First-principles data

crystal	space group	theory	remark	result	observed
monoclinic Cs1 O12 P4 Sm1	#14	DFT-r2SCAN	4f levels left out	gap slope with pressure 79.6 meV/GPa; theoretical gap slope with log volume -4.65 eV; theoretical least direct gap slope with log volume -4.73 eV; hydrostatic bulk modulus 58.5 GPa	-
half-Heusler HfIrSb	F-43m	DFT-r2SCAN	-	gap slope with pressure 55.5 meV/GPa; theoretical gap slope with log volume -9.38 eV; theoretical least direct gap slope with log volume -9.38 eV; hydrostatic bulk modulus 169 GPa	-
orthorhombic Ag1 C3 N1 O4	#61	DFT-r2SCAN	-	gap slope with pressure -84.7 meV/GPa; theoretical gap slope with log volume 2.53 eV; theoretical least direct gap slope with log volume 2.53 eV; hydrostatic bulk modulus 29.9 GPa	-
tetragonal yttrium chromate(V) (YCrO₄)	#88	r2SCAN+U	-	gap slope with pressure -2.2 meV/GPa; theoretical gap slope with log volume 0.34 eV; theoretical least direct gap slope with log volume 0.28 eV; log moment slope with log volume 0.30; hydrostatic bulk modulus 155 GPa	bulk modulus 151 GPa (powder, XRD in diamond-anvil cell)